First-principles data

Calculations on the (11-20) surface of MoCo3Si5 (P3m1) (5.7 Å film) with HSE06 yield a theoretical band gap of 0.0 eV.
With PBEsol, we obtain for the (0001) surface of TaNb2Co9 (R-3m) (12.3 Å film) a near-Fermi-level density of states (DOS, window half-width ≈ 0.2 eV) of 0.975 states/eV per atom, a spin polarization near E_F of -30.03 % and a maximum site-projected spin moment of 1.067 μB.
With r2SCAN, we obtain for trigonal Pb6S5Se (No. 164) a length of lattice vector a of 4.251 Å and a lattice constant c of 20.81 Å.
With TASK, we obtain for a two-dimensional (2D) nanosheet of ordered WS1.4Se0.6 (remark: doubtful) an electron affinity (EA) of 3.4 eV.
With r2SCAN, we obtain for monoclinic Ru3Co5Ni2 (No. 8) (remark: doubtful: it includes the strain energy of another functional's geometry) a formation energy of 0.2 eV atom⁻¹.
Calculations on a N(O) center (site 6 of 8) in monoclinic ordered Mg0.25Cd0.5Zn0.25O (No. 8) (12.5% N-doped) with r2SCAN yield a length of lattice vector a of 12.54 Å, a unit-cell parameter b of 3.445 Å, a lattice constant c of 11.96 Å, an average distance from the dopant site to its 4 nearest neighbors of 2.093 Å and a ΔV/V (per-atom volumes) of 0.615 %.
With PBEsol, we obtain for the (110) face of tetragonal Ir4Co (No. 87) (12.6 Å thick film) a net magnetic moment μ of 0.3 μ_B/atom.
With PBEsol, we obtain for GaAl4Sb5 (I-4m2) (remark: without LO-TO splitting) an ω_max(Γ) of 335 cm^-1.
With rVV10, we obtain for a two-dimensional (2D) nanosheet of monoclinic Cr3CoTe8 (No. 12) (1 layer thick) a net magnetic moment μ of 0.6 μ_B/atom.
With DD-PBE0, we obtain for a Nb(Bi) center in cubic bismuth orthosilicate (Bi4Si3O12) (No. 220) (1 of 8 replaced) a theoretical energy gap between occupied and unoccupied states of 2.626 eV, a M_tot per cell of 2 μB and a maximum site-projected spin moment of 1.503 μB.
With PBEsol, we obtain for orthorhombic UPtGe (No. 44) a length of lattice vector a of 4.330 Å, a unit-cell parameter b of 6.880 Å, a lattice constant c of 7.542 Å, a D_calc of 14.95 g/cc, a mean distance to the closest neighbouring atom of 2.679 Å and a shortest interatomic contact of 2.519 Å. Measurements on UPtGe (Imm2) find a = 4.32, b = 7.17, c = 7.5 Å (diffraction, on the paper's own axes).
Calculations on monoclinic ordered In0.25Al0.75P0.5Sb0.5 (No. 8) with rSCAN yield a directionally averaged hole effective mass (harmonic mean) of 0.232 m_0.
With PBEsol, we obtain for tetragonal V4MoAl (No. 123) a near-Fermi-level density of states (DOS, window half-width ≈ 0.4 eV) of 0.973 states/eV per atom.
With HSE12, we obtain for a Nb(Cu) center in L12 Au3Cu (1 of 8 replaced) a near-Fermi-level density of states (DOS, window half-width ≈ 0.4 eV) of 0.348 states/eV per atom.
With r2SCAN, we obtain for a Co(Fe) center in rhombohedral Zr2Nb3Fe (No. 166) (1 of 4 replaced) a length of lattice vector a of 5.587 Å, a lattice constant c of 12.39 Å, an average distance from the dopant site to its 6 nearest neighbors of 2.647 Å and a ΔV/V (per-atom volumes) of 0.095 %.
With LDA, we obtain for the (11-20) face of rhombohedral CsRbO (No. 160) (4.1 Å thick film) an electron affinity (EA) of 1.6 eV.